Hf2CSi (Pmmn), at 12 GPa; r2SCAN; longest distance from Hf to its first shell of neighbours: 2.239 Å; change in volume: -6.523 %
Co2NiSi2 (No. 156), keeping the NiCo2Ge2 lattice; LAK; density of states within about 0.2 eV of the Fermi level: 0.741 states/eV per atom
InGa3As4 (Cm), Cm order with 46% unlike pairs; PBEsol; formation energy: -0.3 eV/atom
InLiTe2 (No. 115); rev-vdW-DF2; volume: 33 Å³/atom
FeB-type TiSi, -0.5% axial strain in the [010] direction; PBEsol (remark: without LO-TO splitting); highest zone-center phonon: 468 cm-1
PbBeN2 (No. 187); LDA; volume: 14 Å³/atom
Ru2PtNiAl4 (R-3m); PBE; formation energy: -0.8 eV/atom
Ge7Si3 (R3m); PBEsol; lattice constant a: 3.955 Å; lattice constant c: 48.41 Å; density: 4.502 g/cm³; mean distance to the nearest neighbour: 2.405 Å
InGaSb2 (P3m1); PET-MAD-S 1.6 (machine-learned potential); elastic constant C44: 20.37 GPa; Poisson's ratio (Hill average): 0.267; Vickers hardness (empirical estimate): 3.695 GPa; longitudinal speed of sound in a polycrystal: 3.723 km/s; transverse speed of sound in a polycrystal: 2.099 km/s; elastic Debye temperature: 219.0 K
PbYPS (No. 123), ε_biax = +1.2% in the (001) plane; SevenNet-0 (machine-learned potential) (remark: without LO-TO splitting); highest zone-center phonon: 206 cm-1
MnPb2S3 (No. 12), ε_biax = -0.8% in the (100) plane; PBEsol; lattice constant a: 6.900 Å; lattice constant b: 3.894 Å; lattice constant c: 9.851 Å; density: 7.095 g/cm³; mean distance to the nearest neighbour: 2.736 Å; shortest distance from S to its first shell of neighbours: 2.582 Å
MnCaF4 (No. 140), +2.4% biaxial strain parallel to (001), zero out-of-plane strain; PBEsol+U; magnetic moment: 0.8 μB/atom
GaS, sheet, uniaxial strain of +1.6% in the sheet plane, transverse to the shortest primitive vector; PBE; lowest optical phonon at the zone centre (negative if imaginary): 68.58 cm⁻¹
TaAgO3 (No. 167), +1.5% axial strain in the [1-100] direction; PBEsol; volume: 12 Å³/atom [experimental value: unstrained TaAgO3 (R3c): volume 12.10 Å³/atom (diffraction)]
HfZrTiN3 (I4mm), +2.25% biaxial strain in the (100) plane; SevenNet-l3i5 (machine-learned potential); energy relative to the unstrained cell: 14.35 meV/atom; mean in-plane stress, positive in tension: 8.860 GPa
SnZrHf2Te8 (No. 10); PBE+D3(BJ); formation energy: -0.6 eV/atom
ZrTiN2 (R-3m), +2% biaxial strain in the (0001) plane; LDA; density of states within about 0.2 eV of the Fermi level: 0.390 states/eV per atom; energy relative to the unstrained cell: 11.81 meV/atom; mean in-plane stress, positive in tension: 9.209 GPa
erniggliite (Tl2As2SnS6), ε_biax = -1.2% in the (0001) plane; PBE; electron effective mass: 0.48 m_e
GeVCO5 (No. 144); r2SCAN; magnetic moment: 0.1 μB/atom
MgZnAg6 (No. 123); PET-OMAD-S (machine-learned potential); elastic constant C44: 51.39 GPa
anatase TiO2 (I41/amd), -1% biaxial strain in the (001) plane; PBEsol+D3(BJ) (remark: without LO-TO splitting); highest zone-center phonon: 653 cm-1 [experimental value: unstrained TiO2 (anatase, I41/amd): highest zone-centre phonon 639 cm⁻¹ (powder, Raman)]
Al2Ni2CoTi (No. 38), -1.6% axial strain in the [010] direction; r2SCAN; longest distance from Ti to its first shell of neighbours: 3.168 Å; mean transverse strain: 0.552 %
TiSiGe (No. 12), ε_biax = +1.2% in the (001) plane; revTPSS (remark: doubtful: the result may have an error that comes from the set-up or the analysis); energy relative to the unstrained cell: -1.382 meV/atom; mean in-plane stress, positive in tension: 3.058 GPa
PtRh5B6 (No. 155), +1% biaxial strain parallel to (0001), zero out-of-plane strain; PBEsol; density of states within about 0.4 eV of the Fermi level: 0.241 states/eV per atom; energy relative to the unstrained cell: 4.110 meV/atom; mean in-plane stress, positive in tension: 6.595 GPa
Mo2S2TeSe (No. 156), -0.5% axial strain in the [11-20] direction; rev-vdW-DF2; energy relative to the unstrained cell: 0.311 meV/atom; uniaxial stress, positive in tension: -0.883 GPa
CeRuPO (P4/nmm), at 5 GPa; PBEsol; volume: 15 Å³/atom
Ga4NSb3 (No. 38), keeping the In4NSb3 lattice; LDA (remark: doubtful: the result may have an error that comes from the set-up or the analysis); mean distance from the Ga site to its first shell of neighbours: 2.437 Å
AuCu5Cl6 (P3m1); PBEsol; density: 5.176 g/cm³; mean distance to the nearest neighbour: 2.266 Å; lattice constant a: 3.701 Å; lattice constant c: 19.68 Å; mean distance from the Cl site to its 4 nearest neighbours: 2.347 Å
NiCo4Rh (No. 156), ε = +2.25% along [1-100], all other strain components zero; PBEsol; mean distance to the nearest neighbour: 2.453 Å; shortest distance from Rh to its first shell of neighbours: 2.517 Å; longest distance from Rh to its first shell of neighbours: 2.615 Å
Sn3SSe2 (No. 164), external pressure of 4.5 GPa; vdW-DF-C09; volume: 25 Å³/atom
Sn6Ni2Co (No. 139); PBE; density: 8.002 g/cm³; mean distance to the nearest neighbour: 2.702 Å; lattice constant a: 4.433 Å; lattice constant c: 18.76 Å; mean distance from the Sn site to its first shell of neighbours: 2.921 Å
MnTe2 (No. 205); HSE06; largest spin moment on one atom: 4.020 μB [experimental value: ordered moment 4.28 μB (for Mn, at 4 K)]